Calculated properties

HSE06 run on Al2PSb [P3m1, #156] finished: calculated smallest direct gap = 0.864 eV
LAK run on hexagonal InGaO3 finished: calculated smallest direct gap = 2.723 eV; vs observed: InGaO3 (β-Ga2O3 type, C2/m): band gap = 3.3 eV (approximate)
r²SCAN run on Sr2ZrSnO6 [I4/m, #87] finished: calculated smallest direct gap = 4.804 eV
PBE0 run on hexagonal CsCdBr3, +1% uniaxial strain along [0001] finished: calculated smallest direct gap = 4.651 eV; vs observed: unstrained CsCdBr3 (P63/mmc): optical gap = 4.1 eV (experimental value quoted from earlier work)
GFN1-xTB (tight binding) run on SnSi5Ge6 [Cm, #8], +1% uniaxial strain along [010], other dimensions held finished: calculated smallest direct gap = 0.530 eV
HSE06 run on rutile TiO2 [P42/mnm, #136], on the lattice of MoO2 finished: calculated smallest direct gap = 3.055 eV; vs observed: unstrained TiO2 (rutile, P42/mnm): smallest direct gap = 3.2 eV
GGA-PBEsol run on W2MoS3Se3, sheet, +1.2% uniaxial strain in its plane, at right angles to a shortest lattice vector finished: calculated smallest direct gap = 1.678 eV
HSE06 run on HgBr [I4/mmm] finished: calculated smallest direct gap = 3.389 eV